DFT results

According to r2SCAN, BaSrRuCdO₆ [Cm] has an electronic density of states near the Fermi level (within about 0.4 eV) of 0.354 states/eV per atom, a near-E_F spin polarization of 98.53 %, a highest Γ-point phonon frequency of the simulation cell of 728.7 cm^-1, a largest atomic spin magnetic moment of 1.205 μB and a formation energy referenced to the C2/m phases of Sr₂RuCdO₆ and Ba₂RuCdO₆ of 8.553 meV per atom.

At the r2SCAN level, zircon lutetium orthovanadate (under biaxial strain of +1.6% in the (001) plane) (remark: without LO-TO splitting) shows a top zone-centre optical mode of 904 cm^-1. Experiment gives unstrained LuVO4 (I41/amd) a highest zone-centre phonon of 900 cm⁻¹ (single crystal, polarized micro-Raman spectroscopy).

According to HISS, iridium pernitride [P2₁/c] (+2.4% biaxial strain parallel to (010), zero out-of-plane strain) has a calculated direct gap E_g,dir of 2.051 eV, a strain-induced change in total energy of 33.71 meV per atom and an avg. in-plane stress (+ = tension) of 23.82 GPa.

According to r2SCAN, YSi2TaS8 [I-4m2] (remark: without LO-TO splitting) has a top zone-centre optical mode of 614 cm^-1.

At the HSE06 level, LaAuSn [P63mc] (-2% biaxial strain in the (0001) plane) shows a calculated E_g of 0.00 eV.

At the BEEF-vdW level, BaPb2O3 [C2/c] shows an E_form of -1.73 eV atom⁻¹.

According to r2SCAN, PtS [P42/m] (+1.5% biaxial strain in the (001) plane, other dimensions held) has a lowest zone-center optical phonon frequency (negative if imaginary) of 77.09 cm^-1.

According to PET-OMat-S+D3(BJ) (machine-learned potential), tetraphosphorus triselenide [Pnma] has an E_form of 0.01 eV atom⁻¹.

According to PET-OMat-S (machine-learned potential), Y₂ZnAlC [P4/mmm] has a bulk modulus B of 87 GPa.

According to PBEsol, Y₂NiZnSi₂ [Pmm2] has an atomic volume of 18.4 Å³ per atom.

At the PBEsol level, PbGe₂ [I4₁/amd] (remark: without LO-TO splitting) shows a top zone-centre optical mode of 226 cm^-1.

At the HSE06 level, GePb₂Te₃ [P3̄m1] (P = 4 GPa) (remark: without LO-TO splitting) shows a top zone-centre optical mode of 157 cm^-1.